Crystal, Symmetry, System, experiment, Theory, Mean atomic volume [A^3/atom]
Hf₂B₂O₇, "Pnma, No. 62", -, -, DFT (r2SCAN), 10
CsV₉Sn₇Sb₄, "P6/mmm, No. 191", -, -, r²SCAN+rVV10, 23
Be₃N₄Te, "I4̄2m, No. 121", -, -, DFT (r2SCAN), 9
TiVO₄(OH), "Pnma, No. 62", -, -, r²SCAN+U+rVV10, 12
Li₇MgScHf₆N₁₂, "C2, No. 5", -, -, DFT (r2SCAN), 11
Mg2ZnAs2, P3m1, -, -, DFT (r2SCAN), 20
Rb4AsBr3, P21, -, -, r²SCAN+rVV10, 38
LaRh2B2, I4/mmm, -, -, DFT (PBEsol), 15
RbKNa₂Bi₂Si₂O₇(CO₃)₂, "P2, No. 3", -, -, r²SCAN+rVV10, 14
Ag₃Ru₂Sb(SO₄)₆, "P1, No. 1", -, -, r²SCAN+U, 13
FeCo₄Al, "C2/m, No. 12", -, -, DFT (r2SCAN), 11
Ni15Pt16Be32, I4mm, no spin, -, DFT (r2SCAN), 10
ZrSiN, "P4/nmm, No. 129", -, -, DFT (r2SCAN), 14
Cs₇SbTe₂, "P2/m, No. 10", -, -, r²SCAN+rVV10, 54
HgBeS₂, "I4̄2d, No. 122", -, -, DFT (r2SCAN), 19
AgAsSe₂, "P1̄, No. 2", -, AgAsSe2 (R-3m): volume 22.54 Å³/atom (diffraction), r²SCAN+rVV10, 25
Na₂BeSiSe₄, "Pc, No. 7", -, -, DFT (r2SCAN), 23
Li₇BiS₂, "I4/mmm, No. 139", -, -, r²SCAN+rVV10, 17
AgCu₂SbSe₄, "I4̄2m, No. 121", -, -, DFT (r2SCAN), 24
cubic Hf3N4, I-43d, -, volume 10.75 Å³/atom (diffraction), r²SCANh, 11
W₂Fe₇Ga₃, "Immm, No. 71", -, -, DFT (r2SCAN), 13
potassium hexafluoroantimonate (KSbF₆), "P4₂/mcm, No. 132", -, -, DFT (r2SCAN), 17
KYTe₂, "R3̄m, No. 166", -, -, hybrid DFT (HSE06), 36
BaCaMgTe3, Cmcm, -, -, r²SCAN+rVV10, 34